First-principles data

Cd2Hg2S3Se (P3m1) by DFT (LDA) => mean atomic volume 25.3 Å^3/atom
TlCl (F-43m) by DFT (PBE) => mean electronic dielectric constant ε∞ 2.873, long-wavelength index of refraction (isotropic average) 1.695, birefringence (ne − no) 0.000 [measured: TlCl (Pm-3m): electronic permittivity 5.1 (table mostly at 300 K), refractive index 2.198 (at 750 nm, 298 K)]
S (P3221), +3% uniaxial strain along [1-100] by PET-MAD-S 1.6+D3(BJ) (machine-learned potential) (remark: without LO-TO splitting) => ω_max(Γ) 460 cm⁻¹ [measured: unstrained S (orthorhombic S8, Fddd): highest zone-centre phonon 470 cm⁻¹ (powder, Raman)]
Ru3IrO8 (C2/m), +0.75% biaxial strain in the (001) plane by DFT (r2SCAN) => electronic density of states near the Fermi level (within about 0.4 eV) 0.479 states/eV per atom, strain energy 1.135 meV per atom, mean in-plane stress (negative in compression) 2.437 GPa
ZrMoGeSi3 (Amm2), at the lattice parameters of WMoGeSi3 by DFT (LDA) => electronic density of states near the Fermi level (within about 0.2 eV) 0.375 states/eV per atom
Sn2SeTe3, atomically thin sheet by DFT (PBEsol) => computed direct gap Eg,dir 0.649 eV
RbZrFeAs2 (I-4m2), FM by DFT (r2SCAN) (remark: doubtful: it includes the strain energy of another functional's geometry) => E_f -0.70 eV per atom
NaAg4Br5 (C2/m), (001) biaxial strain, ε = +1.6% by GFN1-xTB (tight binding) => electron band mass 0.52 m₀
Be (P63/mmc), -1.6% biaxial strain in the (0001) plane by AM05 => computed energy band gap 0.00 eV [measured: unstrained Be (P63/mmc): band gap 0 eV (a metal, no gap)]
VSn2S6 (P-3m1), at 3 GPa by DFT (r2SCAN) => net magnetization 0.11 μB per atom
gallium selenide, atomically thin sheet, in-plane uniaxial ε = -1.5%, ⊥ shortest lattice translation by r²SCAN+D3(BJ)-ATM => strain energy 1.706 meV per atom, uniaxial stress (tension positive) -1.202 N/m
SnZnO2 (P4mm) by hybrid DFT (HSE06) => computed energy band gap 2.25 eV
α-rhodium(III) oxide, under biaxial strain of +3% in the (0001) plane, other dimensions fixed by r²SCAN+D3(BJ) => harmonic average of the effective mass of holes over crystal directions 2.265 m₀, strain energy 32.40 meV per atom, mean in-plane stress (negative in compression) 15.38 GPa
CeOTe (F-43m) by DFT (r2SCAN) => harmonic average of the effective mass of holes over crystal directions 1.280 m₀
GaAlNSb (R3m) by rev-vdW-DF2 (remark: doubtful) => mean carrier speed at the Fermi energy 11.24 10⁵ m/s
Ta2V3Mo3 (Pmm2) by PET-OMat-S (machine-learned potential) => E_f -0.06 eV per atom
W2V2S3Se5 (P3m1) by PBE+D3(BJ) => net magnetization 0.13 μB per atom
Ga3Al3Sb4As2 (Pmm2) by PET-OMat-S (machine-learned potential) => E_f -0.21 eV per atom
CoZnO2 (R-3m), started as C2/m by rigid-ion Morse (force field) => mean atomic volume 9.3 Å^3/atom
Al3P2As (Imm2) by DFT (PBEsol) (remark: without LO-TO splitting) => ω_max(Γ) 431 cm⁻¹
wurtzite gallium phosphide (P6_3mc), uniaxial [1-100] strain of +1.5% by DFT (PBEsol) (remark: doubtful) => low-frequency dielectric constant 12.4 [measured: unstrained GaP (cubic, F-43m): static permittivity 11.1]
Si3As4 (P-43m) by r²SCAN+SOC => modulus of rigidity (Hill average) 46.61 GPa, isotropic Young's modulus in the Voigt–Reuss–Hill (VRH) scheme 113.4 GPa, C11 111.6 GPa, C12 44.12 GPa, C44 57.87 GPa
TiTaCV (R3m) by DFT (PBE) => computed energy band gap 0.00 eV
cubic perovskite lead hafnate by DFT (PBE) => mean atomic volume 14.4 Å^3/atom [measured: PbHfO3 (Pbam): volume 13.97 Å³/atom (diffraction)]
Ga2AlP3 (Imm2) by DFT (PBEsol) => a-axis lattice constant 3.853 angstrom, lattice parameter b 11.56 angstrom, cell length c 5.448 angstrom, mass per unit volume 3.550 g/cm3, average nearest-neighbor distance ⟨dNN⟩ 2.357 angstrom
Sr2TiZrO6 (P4/mmm) by rigid-ion Morse (force field) => mean atomic volume 13.2 Å^3/atom
Ta3W2C5 (C2/m) by WC => E_f -0.38 eV per atom
Li2TaAsO6 (R3) by CHGNet 0.3.0+D3(BJ) (machine-learned potential) (remark: without LO-TO splitting) => ω_max(Γ) 741 cm⁻¹
tetragonal lead titanate, (001) biaxial strain, ε = +1% by DFT (PBE) (remark: doubtful) => electron band mass 0.76 m₀
forsterite (Mg2SiO4) (Pnma), +1.5% uniaxial strain along [100] by DFT (PBE) => mean atomic volume 10.8 Å^3/atom [measured: unstrained Mg2SiO4 (Pnma): volume 10.34 Å³/atom (diffraction)]
titanium disulfide (I-42d) by DFT (PBEsol) => bulk modulus K 14 GPa [measured: TiS2 (P-3m1): bulk modulus 45.9 GPa]
Li2Nb4O11 (C2/m), at 12 GPa by rev-vdW-DF2 (remark: doubtful) => harmonic average of the effective mass of holes over crystal directions 3.561 m₀